Computed values

* cuprite (Cu2O), +1.6% (110) biaxial strain: rigid-ion Morse (force field) (remark: without LO-TO splitting) highest Γ-point phonon frequency 698 cm^-1 [expt.: unstrained Cu2O (cuprite, Pn-3m): highest zone-centre phonon = 605 cm⁻¹ (single crystal, infrared reflectance with Kramers-Kronig transformation)]
* rocksalt LiBr: PBE+D3(BJ) (remark: without LO-TO splitting) highest Γ-point phonon frequency 187 cm^-1 [expt.: LiBr (Fm-3m): highest zone-centre phonon = 170 cm⁻¹ (film, far-infrared transmission)]
* HfSe2, sheet: SevenNet-0+D3(BJ) (machine-learned potential) (remark: without LO-TO splitting) highest Γ-point phonon frequency 208 cm^-1
* Cu3Se2 in P4mm: WC (remark: without LO-TO splitting) highest Γ-point phonon frequency 247 cm^-1
* TiTaN2 in P-6m2: MACE-MPA-0 (machine-learned potential) (remark: without LO-TO splitting) highest Γ-point phonon frequency 661 cm^-1
* InTe, 2D sheet: PBE (remark: without LO-TO splitting) highest Γ-point phonon frequency 196 cm^-1
* cubic perovskite PbSnO3: r²SCAN (remark: without LO-TO splitting) highest Γ-point phonon frequency 698 cm^-1
* MoN2 in P63/mmc: PBEsol (remark: without LO-TO splitting) highest Γ-point phonon frequency 1138 cm^-1
* B3 AlAs: GFN1-xTB (tight binding) (remark: without LO-TO splitting) highest Γ-point phonon frequency 338 cm^-1 [expt.: highest zone-centre phonon = 363 cm⁻¹ (zinc blende, Raman)]
* fluorite-type Al2Cu, external pressure of 5 GPa: PBE+D3 (remark: without LO-TO splitting) highest Γ-point phonon frequency 315 cm^-1
* Pb3HfTi2O9 in Cm: r²SCAN (remark: without LO-TO splitting) highest Γ-point phonon frequency 818 cm^-1
* CdS in P63mc, keeping the CdSe lattice: PBEsol (remark: without LO-TO splitting) highest Γ-point phonon frequency 244 cm^-1 [expt.: CdS (F-43m): highest zone-centre phonon = 246 cm⁻¹ (film, 4.1 nm, 100 K, in situ resonant Raman)]
* LiBiO3 in R-3c: SevenNet-0 (machine-learned potential) (remark: without LO-TO splitting) highest Γ-point phonon frequency 573 cm^-1
* InGaS2 in P-6m2: MACE-MPA-0+D3(BJ) (machine-learned potential) (remark: without LO-TO splitting) highest Γ-point phonon frequency 327 cm^-1
* YTaO4 in Cmmm: PBE (remark: without LO-TO splitting) highest Γ-point phonon frequency 782 cm^-1 [expt.: YTaO4 (C2/c): highest zone-centre phonon = 825 cm⁻¹ (powder, Raman at room temperature)]
* wurtzite GaAs, [11-20] axis strained uniaxially by +3.6%: r²SCAN (remark: without LO-TO splitting) highest Γ-point phonon frequency 263 cm^-1 [expt.: GaAs (P63mc): highest zone-centre phonon = 267 cm⁻¹ (nanostructure, Raman scattering at room temperature)]
* SiGe in Cm: GFN1-xTB (tight binding) (remark: without LO-TO splitting) highest Γ-point phonon frequency 435 cm^-1 [expt.: Si0.5Ge0.5 (diamond-type random alloy, Fd-3m): highest zone-centre phonon = 490 cm⁻¹ (film, 300 K, Raman scattering)]
* zincblende GeC, +1% (001) biaxial strain: PBEsol (remark: without LO-TO splitting) highest Γ-point phonon frequency 651 cm^-1
* MoNbN2 in P4/mmm: PET-OMat-S (machine-learned potential) (remark: without LO-TO splitting) highest Γ-point phonon frequency 421 cm^-1
* hexagonal close-packed Zn: vdW-DF (remark: without LO-TO splitting) highest Γ-point phonon frequency 227 cm^-1 [expt.: highest zone-centre phonon = 152 cm⁻¹ (hcp, 80 K, Γ3+ mode)]
* 1T-NbTe2 in P-3m1: LDA (remark: without LO-TO splitting) highest Γ-point phonon frequency 260 cm^-1 [expt.: NbTe2 (monoclinic distorted 1T, C2/m): highest zone-centre phonon = 254.1 cm⁻¹ (Raman spectroscopy)]
* HgZn4S3Se2 in Cm: WC (remark: without LO-TO splitting) highest Γ-point phonon frequency 342 cm^-1
* beta-tin Si in I41/amd: PBE (remark: without LO-TO splitting) highest Γ-point phonon frequency 325 cm^-1 [expt.: Si (diamond, Fd-3m): highest zone-centre phonon = 519 cm⁻¹ (Raman spectroscopy)]
* InGaS3 in P63/mmc: MACE-MPA-0 (machine-learned potential) (remark: without LO-TO splitting) highest Γ-point phonon frequency 331 cm^-1